When HfZrTiN3 (space group No. 156) is calculated with PBE, the cell parameter a is 3.168 angstrom, the lattice constant c is 7.711 angstrom, the mass per unit volume is 8.907 g/cc and the mean nearest-neighbour (NN) spacing is 2.212 angstrom.
We ran PBE on W2MoO9 (space group No. 65) (+2% uniaxial strain along [100]) and found that its average volume per atom is 16 Å³ per atom.
When CaSi2 (calcium disilicide) (space group No. 191) (on the lattice of BaSi2) is calculated with r²SCAN, the density of states within about 0.2 eV of the Fermi energy is 0.551 states/eV per atom and the average Fermi velocity is 7.494 10⁵ m/s.
We ran r²SCAN on RuNiSi2 (space group P4/mmm) and found that its density of states within about 0.2 eV of the Fermi energy is 0.291 states/eV per atom and its average Fermi velocity is 5.199 10⁵ m/s.
When Sr2TiVTe6 (space group No. 164) is calculated with MACE-MPA-0 (machine-learned potential), the lowest optical phonon frequency at Γ (imaginary shown as negative) is -46.06 1/cm.
We ran PBEsol on PtIrSi2 (space group No. 31) (-2% biaxial strain in the (001) plane) and found that its average volume per atom is 14 Å³ per atom.
When KBiHf2O6 (space group No. 12) is calculated with PBE (remark: without LO-TO splitting), the top zone-centre optical mode is 745 1/cm.
When LiZrAu2 (space group Fm-3m) (at 2 GPa) is calculated with PBE, the average volume per atom is 18 Å³ per atom.
We ran PBE+U on Mn2P3O10 (space group No. 11) and found that its magnetic moment is 0.6 μ_B/atom.
We ran r²SCAN on ZrWC2 (space group No. 187) (-1.2% biaxial strain in the (0001) plane) and found that its calculated electronic band gap is 0.0 eV.
When Mn4Al11 (space group No. 2) (+3.6% biaxial strain in the (100) plane) is calculated with r²SCAN, the magnetic moment is 0.6 μ_B/atom.
We ran PET-OMAD-S (machine-learned potential) on ordered Hf0.375Zr0.625N (space group No. 187) (+0.75% uniaxial strain along [0001]) and found that its average volume per atom is 12 Å³ per atom.
When TaSrSe2 (space group P-6m2) is calculated with r²SCAN, the density of states within about 0.2 eV of the Fermi energy is 0.527 states/eV per atom and the average Fermi velocity is 3.593 10⁵ m/s.
We ran SevenNet-0 (machine-learned potential) on Mg2OsH6 (space group Fm-3m) (-1% biaxial strain in the (111) plane) and found that its strain energy is 0.688 meV per atom and its average in-plane stress (tensile positive) is -1.328 GPa.
When ordered Cs0.5K0.5Cl (space group No. 63) (on the lattice of CsAgCl2) is calculated with PBEsol, the mean nearest-neighbour (NN) spacing is 2.886 angstrom and the K-site bond length averaged over the 5 nearest neighbours is 2.808 angstrom.
When Hf2SSe3 (space group C2) is calculated with LAK, the calculated smallest direct gap is 2.408 eV. In experiments on Hf2SSe3 (alloy, P-3m1), the band gap is 1.35 eV (300 K, optical absorption edge).
We ran PBE on V2TaTiC4 (space group P2/c) (+1.5% biaxial strain in the (100) plane) and found that its largest V–ligand distance in the first coordination shell is 2.167 angstrom and its strain perpendicular to the (100) plane is -0.901 %.
We ran PBE on SrGa2In2 (space group No. 44) (on the lattice of SrGa2Al2) and found that its mean nearest-neighbour (NN) spacing is 2.734 angstrom and its average distance from the In site to its first coordination shell is 2.700 angstrom.
When TaB2 (space group P63/mmc) is calculated with r2SCAN+rVV10, the bulk modulus B_0 is 298 GPa. Experiment gives TaB2 (AlB2-type hexagonal, P6/mmm) a bulk modulus of 336.3 GPa (powder, equation of state from high-pressure X-ray diffraction).
When Sb2TiAlO6 (space group No. 25) (on the lattice of Sb2TiFeO6) is calculated with PBEsol, the mean nearest-neighbour (NN) spacing is 1.926 angstrom and the Al-site bond length averaged over the 5 nearest neighbours is 1.900 angstrom.
We ran PET-MAD-S 1.6 (machine-learned potential) on Li2S3 (dilithium trisulfide) (space group No. 36) and found that its lowest optical phonon frequency at Γ (imaginary shown as negative) is 64.12 1/cm.
We ran MACE-MPA-0 (machine-learned potential) on BaSrZr2O6 (space group No. 38) and found that its G_H is 76.42 GPa, its Young's modulus (Voigt–Reuss–Hill average) is 193.1 GPa, its polycrystalline Poisson's ratio ν (Hill average) is 0.263, its longitudinal sound velocity v_l (polycrystalline) is 6.539 km/s, its polycrystalline shear wave velocity is 3.706 km/s and its θ_D from elastic constants is 497.2 K.
We ran LDA on wurtzite magnesium telluride (space group No. 186) (+1% uniaxial strain along [1-100]) and found that its electron effective mass is 0.16 m_e.
We ran MACE-MPA-0 (machine-learned potential) on Co2NBr (space group P3m1) and found that its G_H is 27.53 GPa, its Young's modulus (Voigt–Reuss–Hill average) is 71.15 GPa, its elastic stiffness c11 is 121.5 GPa, its elastic stiffness c12 is 58.44 GPa, its elastic stiffness c13 is 14.58 GPa and its elastic stiffness c33 is 106.0 GPa.
We ran PBE on Sr3HfZrO7 (space group No. 107) and found that its average volume per atom is 15 Å³ per atom.
We ran SevenNet-0 (machine-learned potential) on ordered Sn0.25Si0.75O2 (space group No. 5) (+1.5% uniaxial strain along [010]) and found that its average volume per atom is 17 Å³ per atom.
We ran PET-OMat-S (machine-learned potential) on ordered MgS0.8Te0.2 (space group No. 119) (remark: without LO-TO splitting) and found that its top zone-centre optical mode is 379 1/cm.
We ran PW91+SOC on a two-dimensional (2D) nanosheet of InTe (indium(II) telluride) and found that its ionization potential (IP) is 4.9 eV.
When ordered Sn0.125Si0.875C (space group No. 6) (-1.5% biaxial strain in the (001) plane) is calculated with PBE, the average volume per atom is 11 Å³ per atom.
When K3Sb2Cl9 (space group No. 150) (+1.5% biaxial strain in the (0001) plane) is calculated with PBEsol, the calculated smallest direct gap is 2.614 eV.
When InB4N5 (space group No. 160) is calculated with optB88-vdW, the enthalpy of formation is -0.6 eV/atom.
We ran HSE06@PBE on ordered Ba0.5Sr0.5F2 (space group No. 31) (+3.6% shear strain between [010] and [100]) and found that its calculated smallest direct gap is 8.927 eV.